Calculated properties

| Formula | Symmetry | System | expt. | Theory | Remark | Result |
|---|---|---|---|---|---|---|
| CrNbS₄ | P6̄m2 | -0.5% biaxial strain in the (0001) plane | - | rev-vdW-DF2 | doubtful | calculated energy band gap 0.00 eV |
| Nb₂CAs MAX phase | P6₃/mmc | +1.5% biaxial strain in the (0001) plane | - | PBEsol | - | average DOS within approximately ±0.2 eV of the Fermi level 0.332 states/eV per atom; strain energy 5.869 meV atom⁻¹; average in-plane stress (σxx + σyy)/2 (tensile > 0) 4.835 GPa |
| Ba₂ZrTiO₆ | P4/mmm | +1.5% shear strain between [001] and [110] | - | PBE | - | electron band mass 0.64 m_e |
| anatase TiO2 | I41/amd | +2% biaxial strain in the (001) plane | unstrained TiO2 (anatase, I41/amd): highest zone-centre phonon 639 cm⁻¹ (powder, Raman) | GFN1-xTB (tight binding) | without LO-TO splitting | maximum zone-center phonon frequency (no LO-TO splitting) 496 cm⁻¹ |
| In₆SbBi | P6̄m2 | - | - | r2SCAN | doubtful | average DOS within approximately ±0.2 eV of the Fermi level 0.534 states/eV per atom |
| Ta₂AsP | Imm2 | - | - | PET-OMat-S (machine-learned potential) | - | cell volume per atom 16.7 Å^3/atom |
| InGaPAs | P3m1 | - | - | PET-OMAD-S (machine-learned potential) | - | cell volume per atom 24.1 Å^3/atom |
| ZnCd₃Te₄ | P4̄3m | - | - | PBEsol | - | calculated direct band gap 0.590 eV |
| BaSc₂HfO₆ | R32 | - | - | MACE-MPA-0 (machine-learned potential) | - | lowest zone-center optical phonon frequency (negative if imaginary) -223.3 cm⁻¹ |
| alpha-Sn | Fd-3m | - | - | optB88-vdW | doubtful | average DOS within approximately ±0.2 eV of the Fermi level 0.085 states/eV per atom |
| cuprite-type Ag₂O | - | - | a = 4.73 Å (cuprite type), density 7.143 g/cm³ (cubic, 289.8 K) | PBEsol | - | cell parameter a 4.704 Å; crystal density 7.394 g cm⁻³; mean NN distance 2.037 Å |
| Ga₂AsSb | P4̄m2 | - | - | PBE | - | cell parameter a 5.303 Å; lattice parameter c 3.102 Å; crystal density 6.397 g cm⁻³; mean NN distance 2.739 Å; distance from antimony to the closest atom in its first coordination shell 2.841 Å; maximum first-shell Sb–neighbour separation r_max 3.372 Å |
| Ag₅CuSn₂ | Pmm2 | +1.5% uniaxial strain along [100] | - | r2SCAN | - | maximum first-shell Cu–neighbour separation r_max 3.001 Å; mean lateral strain ε_lat -0.563 % |
| WSO₆ | P4/mmm | - | - | r2SCAN+rVV10 | doubtful | average DOS within approximately ±0.2 eV of the Fermi level 0.053 states/eV per atom |
| MgCd₃Te₄ | Cc | - | - | PBEsol | - | crystal density 5.318 g cm⁻³; mean NN distance 2.799 Å; cell parameter a 9.154 Å; b-axis lattice constant 15.86 Å; lattice parameter c 8.783 Å; lattice angle β of the conventional cell 121.3 deg |
| LiBiMnO₄ | Imma | - | - | PBE+U | - | net magnetization 0.00 μB/atom |